Computed values

We ran revTPSS on MnBi [P63/mmc] (at 6 GPa) and found that its magnetic moment is 1.67 μB per atom. Measurements on MnBi (NiAs type, P63/mmc) at ambient pressure find a saturation moment per atom of 1.98 μB (annealed above 200 C).
When TaVS<sub>5</sub> [P2/m, no. 10] is calculated with DFT (PBEsol), the volume is 20.1 Å³ per atom.
When β-GaS [P63/mmc] (+1.5% biaxial strain in the (0001) plane) is calculated with PBE+D3(BJ), the lowest optical phonon at the zone centre (negative if imaginary) is 22.68 cm⁻¹.
We ran DFT (PBEsol) on InAlN2 [Pmmn] and found that its volume is 10.5 Å³ per atom.
We ran HSE03 on wurtzite InN [P63mc] and found that its calculated smallest direct gap is 0.540 eV. Measurements on it find a band gap of 0.7 eV (photoluminescence).
When Fe<sub>3</sub>Co<sub>2</sub>Pt [P4/mmm, no. 123] (biaxial ε<sub>∥</sub> = -2.25%, (001) plane) is calculated with DFT (PBEsol), the magnetic moment is 1.89 μB per atom.
We ran MACE-MPA-0+D3(BJ) (machine-learned potential) on Ca2TiPtO6 [C2/m] (+0.5% biaxial strain in the (010) plane) and found that its volume is 11.4 Å³ per atom.
We ran DFT (PBE) on ZnMn2Se4 [Fd-3m] and found that its density of states within about 0.4 eV of the Fermi level is 0.450 states/eV per atom, its spin polarisation near the Fermi level is 57.97 % and its largest spin moment on one atom is 3.682 μB.
We ran MEAM (force field) on PtFe [R-3m, no. 166] (biaxial ε<sub>∥</sub> = -1%, (0001) plane) (remark: not the ground state) and found that its volume is 13.5 Å³ per atom. In experiments on unstrained PtFe (P4/mmm), the volume is 13.70 Å³/atom (diffraction).
We ran DFT (r2SCAN) on NiAl<sub>3</sub> [R-3m, no. 166] (remark: doubtful) and found that its density of states within about 0.2 eV of the Fermi level is 0.263 states/eV per atom.
We ran DFT (PBEsol) on a sheet of BiInSb<sub>2</sub>Te<sub>6</sub> (biaxial in-plane strain ε = +1.2%) (remark: doubtful) and found that its electron affinity is 4.66 eV.
When HfSn<sub>3</sub>O<sub>8</sub> [Pm, no. 6] (+1.6% strain applied along the [100] axis) is calculated with PBE0, the calculated smallest direct gap is 4.709 eV.
We ran revPBE on a sheet of WTe2 and found that its lowest optical phonon at the zone centre (negative if imaginary) is 117.6 cm⁻¹.
We ran SevenNet-0 (machine-learned potential) on Zn<sub>4</sub>Se<sub>3</sub>Te [P3m1, no. 156] (remark: without LO-TO splitting) and found that its highest zone-center phonon is 207 cm⁻¹.
We ran DFT (r2SCAN) on PbBiFeTiO<sub>6</sub> [Imm2, no. 44] and found that its longest distance from Bi to its first shell of neighbours is 2.274 Å.
We ran DFT (r2SCAN) on wurtzite CdS [P6<sub>3</sub>mc, no. 186] and found that its electron effective mass is 0.16 electron masses. In the lab, it shows an electron mass of 0.208 m_e (wurtzite).
When LiNbO<sub>3</sub> [C2/m, no. 12] is calculated with DFT (PBEsol), the volume is 11.9 Å³ per atom. Measurements on LiNbO3 (R3c) find a volume of 10.62 Å³/atom (293 K, diffraction).
When CoCuAl4 [P4/mmm] is calculated with DFT (LDA), the calculated band gap is 0.00 eV.
We ran DFT (r2SCAN) on HfNb2CN2 [P3m1] (+4.5% shear strain between [1-100] and [0001]) and found that its density of states within about 0.2 eV of the Fermi level is 0.389 states/eV per atom, its energy relative to the unstrained cell is 15.12 meV/atom and its shear stress is 9.446 GPa.
When W<sub>2</sub>GeSiO<sub>8</sub> [Pmmm, no. 47] is calculated with DFT (LDA), the density of states within about 0.4 eV of the Fermi level is 0.297 states/eV per atom.
When rock-salt SrO [Fm-3m, no. 225] (at 20 GPa) is calculated with PBE+D3 (remark: doubtful; without LO-TO splitting), the highest zone-center phonon is 294 cm⁻¹. Measurements on SrO (Fm-3m) at ambient pressure find a highest zone-centre phonon of 227 cm⁻¹ (infrared dielectric response).
We ran DFT (r2SCAN) on GeTiO<sub>4</sub> [F-43m, no. 216] and found that its volume is 22.9 Å³ per atom.
When HfO<sub>2</sub> [P4<sub>2</sub>/nmc, no. 137] (-1% strain applied along the [001] axis) is calculated with PET-OMAD-S (machine-learned potential), the volume is 10.8 Å³ per atom. As measured, unstrained HfO2 (P21/c) has a volume of 11.53 Å³/atom (diffraction).
When ZrFeH<sub>2</sub> [Cmmm, no. 65] is calculated with DFT (PBE), the calculated band gap is 0.00 eV.